Computed values

When orthorhombic Ca₂CuO₃ [Immm] (same cell size and shape as Sr₂CuO₃) is calculated with DFT (PBEsol), the electronic DOS in a window of about ±0.2 eV centered on the Fermi energy is 0.127 states/eV per atom.
When monoclinic TaNbN₂ [C2/m] (-1.5% (001) biaxial strain) is calculated with DFT (PBE), the electronic DOS in a window of about ±0.2 eV centered on the Fermi energy is 0.184 states/eV per atom, the strain energy is 10.18 meV/atom and the average in-plane normal stress (+ tensile, − compressive) is -10.49 GPa.
When orthorhombic Mg₂AuIn [Pmm2] (+1% (010) biaxial strain) is calculated with WC, the electronic DOS in a window of about ±0.2 eV centered on the Fermi energy is 0.328 states/eV per atom and the average Fermi velocity is 10.14 10⁵ m/s.
We ran DFT (PBEsol) on ZrSi3C2Ge2 [R3m] (at 5 GPa) (remark: doubtful) and found that its electronic DOS in a window of about ±0.2 eV centered on the Fermi energy is 0.369 states/eV per atom.
When trigonal NbSiC₂ [P3m1] is calculated with r2SCAN meta-GGA, the electronic DOS in a window of about ±0.2 eV centered on the Fermi energy is 0.575 states/eV per atom and the average Fermi velocity is 3.008 10⁵ m/s.
We ran optB88-vdW on orthorhombic Cs₂MnFeS₄ [Imm2] (-1% (001) biaxial strain) (remark: not the ground state; doubtful) and found that its electronic DOS in a window of about ±0.2 eV centered on the Fermi energy is 0.300 states/eV per atom and its near-EF spin polarization is 3.38 %.
We ran DFT (PBE) on tetragonal InSrN [P4₂/mmc] (same cell size and shape as LiSrN) and found that its electronic DOS in a window of about ±0.2 eV centered on the Fermi energy is 0.427 states/eV per atom, its Voigt–Reuss–Hill shear modulus is 60.81 GPa, its Hill-averaged Young's modulus is 156.8 GPa, its single-crystal elastic constant C11 is 299.1 GPa, its single-crystal elastic constant C12 is 89.36 GPa and its single-crystal elastic constant C13 is 82.27 GPa.
We ran DFT (PBE) on perovskite-type ScRh₃B (remark: doubtful: the average over energy may be far from the value at the Fermi level itself, and can even change the other way) and found that its electronic DOS in a window of about ±0.2 eV centered on the Fermi energy is 0.663 states/eV per atom.
We ran WC on cubic Mo₃Si [Pm3̄n] (same cell size and shape as Cr₃Si) and found that its electronic DOS in a window of about ±0.2 eV centered on the Fermi energy is 0.391 states/eV per atom.
When rhombohedral Fe₂CoMn [R3m] is calculated with BLYP (remark: doubtful), the electronic DOS in a window of about ±0.2 eV centered on the Fermi energy is 1.339 states/eV per atom, the average Fermi velocity is 2.561 10⁵ m/s, the near-EF spin polarization is -6.86 % and the maximum spin magnetic moment on a single atom is 2.288 μB.
We ran r2SCAN meta-GGA on orthorhombic ZrTi₂VSi₄ [Pmmm] (under +4.5% shear between [100] and [010]) and found that its electronic DOS in a window of about ±0.2 eV centered on the Fermi energy is 0.508 states/eV per atom.
We ran SCAN on rhombohedral Pt₄GeSi₃ [R3m] and found that its electronic DOS in a window of about ±0.2 eV centered on the Fermi energy is 0.228 states/eV per atom.
We ran r2SCAN meta-GGA on PtNiSi2 [Pmc21] and found that its electronic DOS in a window of about ±0.2 eV centered on the Fermi energy is 0.220 states/eV per atom.
We ran DFT (PBEsol) on monoclinic MnVSb₂Br₂ [Pm] (same cell size and shape as MnVAs₂Br₂) and found that its electronic DOS in a window of about ±0.2 eV centered on the Fermi energy is 0.763 states/eV per atom, its near-EF spin polarization is -44.54 % and its maximum spin magnetic moment on a single atom is 1.702 μB.
When hexagonal LaNi₃Pb₂ [P6/mmm] is calculated with DFT (PBE), the electronic DOS in a window of about ±0.2 eV centered on the Fermi energy is 1.131 states/eV per atom.
We ran RPBE on rhombohedral SnSSe [R3m] and found that its electronic DOS in a window of about ±0.2 eV centered on the Fermi energy is 0.316 states/eV per atom and its average Fermi velocity is 5.431 10⁵ m/s.
When hcp Co is calculated with DFT (PBE), the electronic DOS in a window of about ±0.2 eV centered on the Fermi energy is 0.840 states/eV per atom, the average Fermi velocity is 3.488 10⁵ m/s, the near-EF spin polarization is -62.14 % and the maximum spin magnetic moment on a single atom is 1.649 μB. In the lab, it shows an ordered moment of 1.71 μB (powder, for Co).
We ran r2SCAN+rVV10 on trigonal MoReS₃Te [P3m1] and found that its electronic DOS in a window of about ±0.2 eV centered on the Fermi energy is 0.322 states/eV per atom, its near-EF spin polarization is 54.90 % and its maximum spin magnetic moment on a single atom is 0.711 μB.
We ran PBE+D3(BJ) on VReS3Se [P3m1] and found that its electronic DOS in a window of about ±0.2 eV centered on the Fermi energy is 0.732 states/eV per atom, its near-EF spin polarization is -6.94 % and its maximum spin magnetic moment on a single atom is 0.524 μB.
When hexagonal ReRu₃ [P6₃/mmc] (+2.25% (101̄0) biaxial strain) is calculated with DFT (PBE), the electronic DOS in a window of about ±0.2 eV centered on the Fermi energy is 0.736 states/eV per atom.
When tetragonal La₃Ni₂B₂N₃ [I4/mmm] (+2.4% (001) biaxial strain) is calculated with rSCAN, the electronic DOS in a window of about ±0.2 eV centered on the Fermi energy is 0.318 states/eV per atom.
When V6AuSi [Pm-3] is calculated with r2SCAN meta-GGA, the electronic DOS in a window of about ±0.2 eV centered on the Fermi energy is 0.907 states/eV per atom, the near-EF spin polarization is -3.88 % and the maximum spin magnetic moment on a single atom is 0.440 μB.
When hexagonal BePbN₂ [P6̄m2] is calculated with r2SCAN+D3(BJ) (remark: doubtful), the electronic DOS in a window of about ±0.2 eV centered on the Fermi energy is 0.224 states/eV per atom.
We ran DFT (PBE) on CoNi3Si4 [R3] (-2% biaxial strain in the (0001) plane) and found that its electronic DOS in a window of about ±0.2 eV centered on the Fermi energy is 0.297 states/eV per atom, its strain energy is 9.242 meV/atom and its average in-plane normal stress (+ tensile, − compressive) is -6.757 GPa.